* rhombohedral AgTaF6 in R-3m: LDA volume 12.5 Å³/atom [measured: AgTaF6 (P42/mcm): volume 14.98 Å³/atom (diffraction)]
* Cu4Si in I4/m, +1.5% uniaxial strain along [001]: PBEsol volume 11.5 Å³/atom
* Hf3Ru2Cu in P4/mmm: SOGGA volume 16.3 Å³/atom
* PtAu5 in C2/m, at 12 GPa: BEEF-vdW volume 16.8 Å³/atom
* orthorhombic KAuO2 in Cmcm, +1.5% biaxial strain in the (001) plane: PET-OMAD-S (machine-learned potential) volume 19.6 Å³/atom [measured: unstrained KAuO2 (Pmmm): volume 15.75 Å³/atom (diffraction)]
* tetragonal MoPt4 in I4/m, +1% biaxial strain in the (001) plane: HSE06 volume 15.1 Å³/atom
* tetragonal SrAgCuGe2 in I-4m2: PET-OMat-S (machine-learned potential) volume 20.5 Å³/atom
* tetragonal HfZrSi in P4/nmm: N12 volume 18.6 Å³/atom
* cubic YCo4Ga in F-43m, -1% uniaxial strain along [001]: HSE06 volume 15.1 Å³/atom
* hexagonal GeSiC2 in P-6m2: r2SCAN+D3(BJ) volume 15.0 Å³/atom
* orthorhombic HfNb5Pd2 in Immm, -2% biaxial strain in the (100) plane: r2SCAN volume 17.4 Å³/atom
* rhombohedral RbKCl2 in R-3m: vdW-DF3-opt2 volume 32.4 Å³/atom
* BaCaGa in P4/nmm: HSEsol+SOC volume 35.3 Å³/atom
* cubic CaLaCd2 in Fm-3m: mBEEF volume 29.2 Å³/atom
* tetragonal NbRh3Ga2 in P4/mmm: r2SCAN volume 14.2 Å³/atom
* hexagonal RbKHgP in P6_3mc: r2SCAN volume 31.4 Å³/atom
* trigonal ZnHgTe2 in P3m1: rev-vdW-DF2 volume 33.2 Å³/atom
* tetragonal YAgIn5 in P4/mmm: r2SCAN volume 24.6 Å³/atom
* antifluorite Ca2Si: PBEsol volume 29.7 Å³/atom
* rhombohedral KAgF6 in R-3m, at 3 GPa: PBEsol volume 13.5 Å³/atom
* rhombohedral Cd2Hg2ZnSe5 in R3m, +1.2% biaxial strain in the (10-10) plane: Stillinger-Weber (force field) volume 27.1 Å³/atom
* rhombohedral CdHg3S2Te2 in R3m: r2SCAN volume 30.5 Å³/atom
* orthorhombic SrAl2O4 in Pnma, at 2.5 GPa: r2SCAN+rVV10 volume 10.0 Å³/atom [measured: SrAl2O4 (P21) at ambient pressure: volume 13.71 Å³/atom (diffraction)]
* monoclinic YLuSi2O7 in C2: PBEsol volume 12.7 Å³/atom
* hexagonal TaRhFe in P6_3/mmc: MS-PBEl volume 13.7 Å³/atom
* orthorhombic Mg2GaGe in Amm2: r2SCAN volume 19.7 Å³/atom
* cubic LiNbPtHg in F-43m: r2SCAN volume 16.1 Å³/atom
* orthorhombic InGa6As5Sb2 in Imm2, -2% biaxial strain in the (001) plane: PBEsol volume 24.5 Å³/atom
* monoclinic GaAl2N2P in Cm: HSE06 volume 13.6 Å³/atom
* monoclinic WMo in C2/m: PBEsol volume 15.5 Å³/atom
* monoclinic In2AlGaP3As in Cm: PET-OMat-S+D3(BJ) (machine-learned potential) volume 23.4 Å³/atom
* In3GaN2As2 in Cm, -1% biaxial strain in the (010) plane: GAM volume 21.2 Å³/atom